{"compound": "Au2Sn3", "space_group": "P63/mmc, hexagonal", "method": "PET-MAD-S 1.6 (machine-learned potential)", "elastic constant C44 [GPa]": 13.45, "Poisson's ratio (Hill average)": 0.404, "longitudinal speed of sound in a polycrystal [km/s]": 3.140, "transverse speed of sound in a polycrystal [km/s]": 1.259, "elastic Debye temperature [K]": 146.6}
{"compound": "Sr4Pd5Zn3", "space_group": "P-6m2, hexagonal", "system": "Au atom occupying a Pd lattice site (site 2 of 4), substitution level 1/15", "method": "r2SCAN", "density of states within about 0.4 eV of the Fermi level [states/eV per atom]": 0.392}
{"compound": "W2S5O", "space_group": "I4/mmm, tetragonal", "method": "SOGGA", "volume [Å³/atom]": 22}
{"compound": "SrPt4Ga2", "space_group": "P42/mnm, tetragonal", "method": "PBEsol", "formation energy [eV/atom]": -0.7}
{"compound": "Ni9PbGe2", "space_group": "P-3m1, trigonal", "method": "HSE12", "calculated band gap [eV]": 0.0}
{"compound": "CdZn4SeTe4 (100)", "space_group": "Imm2, orthorhombic", "system": "thickness t = 4.3 Å", "method": "PBEsol", "ionization energy [eV]": 5.4}
{"compound": "MAX-phase V2GaC", "method": "optB86b-vdW", "density of states within about 0.4 eV of the Fermi level [states/eV per atom]": 0.588}
{"compound": "CaSn3GeO9", "space_group": "C2, monoclinic", "method": "HSE06", "formation energy [eV/atom]": -1.8}
{"compound": "BaCu", "space_group": "R-3m, rhombohedral", "system": "neutral vacancy on the Ba sublattice, supercell size: 28 atoms, chemical potential limit: Ba-rich", "method": "MACE-MPA-0 (machine-learned potential)", "formation energy [eV]": 1.4}
{"compound": "BaSrCoWO6", "space_group": "F-43m, cubic", "system": "neutral vacancy on the W sublattice, relative to the pure elements, supercell of 40 atoms", "method": "N12", "remark": "not the ground state; doubtful: it includes the strain energy of another functional's geometry", "formation energy [eV]": 8.0}
{"compound": "ZrMoZn4", "space_group": "F-43m, cubic", "method": "r2SCAN", "density of states within about 0.4 eV of the Fermi level [states/eV per atom]": 0.582}
{"compound": "NiAs-type titanium monoselenide (11-20)", "system": "thickness t = 10.1 Å", "method": "r2SCAN", "surface energy [J/m2]": 1.0}
{"compound": "CsKS2", "space_group": "P-62m", "method": "PET-OMAD-S (machine-learned potential)", "formation energy [eV/atom]": -1.0}
{"compound": "Ga6AlAs7", "space_group": "R3, rhombohedral", "system": "neutral vacancy on the Ga sublattice (site 2 of 2), relative to the pure elements, supercell of 42 atoms", "method": "MACE-MPA-0 (machine-learned potential)", "formation energy [eV]": 2.2}
{"compound": "KPrS2", "space_group": "R-3m, rhombohedral", "method": "r2SCAN", "remark": "doubtful: the cell isn't fully relaxed", "volume [Å³/atom]": 28, "observed": "volume 27.77 Å³/atom (302 K, diffraction)"}
{"compound": "MgNi4Zn", "space_group": "F-43m, cubic", "system": "In atom occupying a Zn lattice site, substitution level 1/4", "method": "LDA", "density of states within about 0.4 eV of the Fermi level [states/eV per atom]": 0.979}
{"compound": "Fe4CoGa2", "space_group": "R-3m, rhombohedral", "system": "Mn atom occupying a Fe lattice site (next to 3 Co, 7 Fe and 4 Ga), substitution level 1/16", "method": "PBEsol", "remark": "doubtful", "density of states within about 0.4 eV of the Fermi level [states/eV per atom]": 0.871, "spin polarisation near the Fermi level [%]": 2.87, "net spin moment of the cell [μB]": 29.82, "largest spin moment on one atom [μB]": 2.273}
{"compound": "Al7PSb6", "space_group": "I-4m2, tetragonal", "system": "Zn atom occupying an Al lattice site (site 1 of 4), substitution level 1/14", "method": "B3PW91", "calculated widest gap near the Fermi level [eV]": 1.075, "calculated gap between filled and empty levels [eV]": 0.000}
{"compound": "LaCuAuGe2", "space_group": "I-4m2, tetragonal", "system": "neutral interstitial La, 25-atom host supercell", "method": "PBEsol", "density of states within about 0.4 eV of the Fermi level [states/eV per atom]": 0.346}
{"compound": "CaAuZn2", "space_group": "Cmcm", "method": "PBEsol", "density of states within about 0.2 eV of the Fermi level [states/eV per atom]": 0.547, "shear modulus (Hill average) [GPa]": 23.86, "Young's modulus (Hill average) [GPa]": 64.51, "Poisson's ratio (Hill average)": 0.352, "longitudinal speed of sound in a polycrystal [km/s]": 3.600, "transverse speed of sound in a polycrystal [km/s]": 1.720}
{"compound": "Mg2Rh2Al", "space_group": "P4/mbm", "method": "rMS-RPBEl", "remark": "doubtful: it includes the strain energy of another functional's geometry", "formation energy [eV/atom]": -0.6}
{"compound": "Ti4Mo4C3N5", "space_group": "P3m1, trigonal", "method": "MACE-MPA-0 (machine-learned potential)", "shear modulus (Hill average) [GPa]": 134.3, "Young's modulus (Hill average) [GPa]": 355.3, "elastic constant C11 [GPa]": 518.1, "elastic constant C12 [GPa]": 209.6, "elastic constant C13 [GPa]": 241.1, "elastic constant C33 [GPa]": 596.8}
{"compound": "Ag3Cu2Al3", "space_group": "P3m1, trigonal", "system": "neutral vacancy on the Al sublattice (next to 6 Ag and 6 Al), relative to the pure elements, supercell of 32 atoms", "method": "PBEsol", "formation energy [eV]": 0.7}
{"compound": "KH3Cu2S2O10", "space_group": "C2/m", "system": "Li substituting for Cu, 1 in 4", "method": "r2SCAN", "calculated widest gap near the Fermi level [eV]": 3.612, "calculated gap between filled and empty levels [eV]": 0.077}
{"compound": "SrAg2Si2", "space_group": "I4/mmm", "system": "neutral Sr vacancy, 25-atom cell", "method": "LDA", "density of states within about 0.4 eV of the Fermi level [states/eV per atom]": 0.366}
{"compound": "cubic antiperovskite Ca3GeO", "space_group": "Pm-3m, cubic", "system": "Cl atom occupying a Ge lattice site, substitution level 1/8", "method": "optPBE-vdW", "remark": "doubtful: the k-mesh, or the interpolation on it, may be too coarse", "substitution energy [eV]": 0.5}
{"compound": "PtSeTe (010)", "space_group": "C2/m, monoclinic", "system": "thickness t = 9.9 Å", "method": "r2SCAN", "remark": "doubtful: it includes the strain energy of another functional's geometry", "surface energy [J/m2]": 0.8}
{"compound": "HfScMn4Al8", "space_group": "P4/mmm, tetragonal", "method": "HSE06", "calculated band gap [eV]": 0.0}
{"compound": "Ti3Cu4Si2 (10-10)", "space_group": "P-62m, hexagonal", "system": "thickness t = 5.2 Å", "method": "r2SCAN", "surface energy [J/m2]": 2.4}
{"compound": "CdHg2S3", "space_group": "Cm, monoclinic", "system": "neutral Hg antisite on the Cd site, 30-atom host supercell", "method": "HISS+SOC", "calculated widest gap near the Fermi level [eV]": 1.295, "calculated gap between filled and empty levels [eV]": 1.295}
{"compound": "β-Nb2C", "space_group": "P-31m", "system": "Rh substituting for Nb, 1 in 18", "method": "r2SCAN-L", "density of states within about 0.4 eV of the Fermi level [states/eV per atom]": 0.466}
{"compound": "NbCuAl (100)", "space_group": "I4mm, tetragonal", "system": "thickness t = 4.3 Å", "method": "r2SCAN", "mean distance to the nearest neighbour [Å]": 2.495, "distance between the film's outermost nuclei [Å]": 2.827, "shortest distance between two atoms [Å]": 2.465}